NaScSe2O6 (Pnma), +6.75% shear strain between [010] and [100] | r2SCAN meta-GGA (remark: doubtful: the cells may differ in a second way, such as a distortion that only some of them made, so their differences needn't come from the stated change) | calculated VBM–CBM gap: 4.2 eV [lab value: unstrained NaScSe2O6 (Pnma): optical gap 5.5 eV (298 K, UV-vis diffuse reflectance)]